Computed values

Cd2ZnSe3 (space group Cc) was studied in r²SCAN, where its energy of formation equals -0.78 eV/atom.
Within HSE, L12 Fe3Pt (space group Pm-3m) ((110) in-plane biaxial strain of -2.4%) is found to have a density of states within about 0.2 eV of the Fermi level of 0.314 states/eV per atom, a spin polarisation near the Fermi level of -39.98 % and a largest spin moment on one atom of 3.350 μB. As measured, unstrained Fe3Pt (ordered fcc, Pm-3m) has an ordered moment of 2.7 μB (for Fe).
Within HSE06+D3, BeSe (space group P4/nmm) (+1% uniaxial strain along [100]) (remark: without LO-TO splitting) is found to have a top optical phonon of 629 cm-1. As measured, BeSe (F-43m) has a highest zone-centre phonon of 501 cm⁻¹ (film, Raman scattering).
Within GGA-PBEsol, HfZn3 (space group Pm-3m) is found to have an energy of formation of -0.20 eV/atom.
Within r2SCAN+rVV10, ZrGe2S5Te (space group Cm) is found to have a mean electron mass of 0.50 m_e.
Within PET-MAD-S 1.6 (machine-learned potential), Ag7In (space group Fm-3m) is found to have a bulk modulus of 78 GPa.
BaAl2SiSe6 (space group P1) was studied in evGW0@r2SCAN, where its calculated band gap equals 3.77 eV.
Within r2SCAN+D3(BJ)-ATM, CaYRh2 (space group Cmmm) is found to have a calculated band gap of 0.00 eV.
MgZn2O3 (space group I4/mmm) (at 4.5 GPa) was studied in GGA-PBEsol, where its volume equals 9.4 Å³/atom.
Rb2VF4 (space group I4/mmm) was studied in r²SCAN, where its net moment equals 0.00 μB/atom.
Within r²SCAN, Ba2ZnTeO6 (space group Fm-3m) is found to have a density of 6.921 g/cm³, a mean distance to the nearest neighbour of 2.149 Å, a lattice constant a of 8.148 Å and a mean distance from Ba to its 5 nearest neighbours of 2.882 Å.
Rb2KTeH (space group P4/mmm) was studied in SG4, where its elastic constant C13 equals 6.88 GPa, its elastic constant C33 equals 30.76 GPa, its elastic constant C44 equals 10.97 GPa, its Poisson's ratio (Hill average) equals 0.201, its longitudinal speed of sound in a polycrystal equals 2.922 km/s and its transverse speed of sound in a polycrystal equals 1.787 km/s.